Task: estimate the DFT-r2SCAN result for tetragonal O8 Ti3 Zr1 (I-42m).
Answer: V/N 10.3 Å3/atom

Q: What does r²SCAN+D3(BJ) give for tetragonal Mo1 S6 W1 (P4cc)?
A: The V/N is 23.7 Å3/atom.

Q: What does DFT-PBEsol give for orthorhombic Ge1 O4 Si1 (Pmn21)?
A: The V/N is 8.6 Å3/atom.

Q: What does DFT-PBE give for hexagonal Al2 Ba1 P2 (P63/mmc)?
A: The V/N is 24.6 Å3/atom.

Q: What does PET-MAD-S 1.6+D3(BJ) (machine-learned potential) give for orthorhombic Al1 As1 In1 P1 (Pmm2)?
A: The V/N is 23.9 Å3/atom.

Task: estimate the DFT-PBEsol result for orthorhombic As2 Fe2 Li1 Zn1 (Pmma).
Answer: V/N 13.9 Å3/atom

Task: estimate the DFT-r2SCAN result for MoB-type WB.
Answer: V/N 10.4 Å3/atom
Experimentally, it has a volume of 10.27 Å³/atom (diffraction).

Task: estimate the DFT-PBEsol result for orthorhombic C1 Hf2 N3 Si1 Zr3 (Imm2).
Answer: V/N 13.2 Å3/atom

Task: estimate the AM05 result for monoclinic Al10 As2 P5 Sb3 (Pm).
Answer: V/N 23.4 Å3/atom

Q: What does MACE-MPA-0 (machine-learned potential) give for Sr3MgIrO6 (R-3c)?
A: The V/N is 14.0 Å3/atom.

Q: What does DFT-r2SCAN give for Nb2RuPt (P4/mmm)?
A: The V/N is 16.0 Å3/atom.

Q: What does MACE-MPA-0 (machine-learned potential) give for orthorhombic Hf1 O8 Si1 Ti1 Zr1 (Pmm2)?
A: The V/N is 18.0 Å3/atom.

Task: estimate the MACE-MPA-0 (machine-learned potential) result for tetragonal Lu1 S2 Sc1 (P4/mmm).
Answer: V/N 18.8 Å3/atom

Q: What does DFT-PBEsol give for ferroelectric LiTaO3 (R3c)?
A: The V/N is 10.5 Å3/atom.
Experiment gives it a volume of 10.56 Å³/atom (diffraction).

Task: estimate the DFT-PBE result for rhombohedral Al3 As3 Ga1 Sb1 (R3m).
Answer: V/N 25.2 Å3/atom

Task: estimate the DFT-PBEsol result for hcp Sc (P63/mmc).
Answer: V/N 23.6 Å3/atom
In the lab, it shows a volume of 24.97 Å³/atom (diffraction).